Eu2PtGa10 (I4/mmm) / PBE+U / net magnetic moment μ 0.00 μ_B/atom
SiGe (P-3m1) / PET-OMAD-S (machine-learned potential) / shear modulus (VRH average) 46.51 GPa / isotropic Young's modulus in the Voigt–Reuss–Hill (VRH) scheme 115.9 GPa / second-order elastic constant C11 142.9 GPa / second-order elastic constant C12 49.41 GPa / second-order elastic constant C13 33.57 GPa / second-order elastic constant C33 165.6 GPa
hcp Sc (P63/mmc), +2.25% biaxial strain in the (10-10) plane / WC / minimum optical phonon frequency ω_min at the Γ point (imaginary modes negative) 128.2 cm⁻¹
orthorhombic WIrO4 (#47), -0.5% uniaxial strain parallel to [100] / MACE-MPA-0 (machine-learned potential) (remark: doubtful: it relaxed to a cell whose proportions differ from the given one's by over 8%) / energy relative to the unstrained structure 0.268 meV per atom / uniaxial stress (tension positive) -1.451 GPa
monoclinic Ga6NSb5 (#8) / PET-OMAD-S (machine-learned potential) / E_f -0.01 eV/atom
monoclinic In5AlPSb5 (#8), -1% uniaxial strain parallel to [100] / GGA-PBE / energy relative to the unstrained structure 0.447 meV per atom / uniaxial stress (tension positive) -0.413 GPa
face-centered cubic iridium / GGA-PBEsol / volume 14.0 Å³ per atom; vs expt.: volume 14.15 Å³/atom (diffraction)
hexagonal iron monosilicide (FeSi) (#194), initialized in the NiAs-type phase / SevenNet-l3i5 (machine-learned potential) / volume 11.2 Å³ per atom
Mg2Cd3Sn3O8 (C2) / DFT-LDA (remark: doubtful: it includes the strain energy of another functional's geometry) / E_f -1.49 eV/atom
TaGe (P63/mmc) / r²SCAN / DOS within ~0.2 eV of E_F 0.777 states/eV per atom / Fermi velocity averaged over the Fermi surface 4.232 10⁵ m/s
tetragonal Cs2LiInI6 (#123) / MACE-MPA-0 (machine-learned potential) / second-order elastic constant C44 3.45 GPa
monoclinic zirconia (#14) / GGA-PBEsol / static k value 20.3; vs expt.: static permittivity 25 (monoclinic)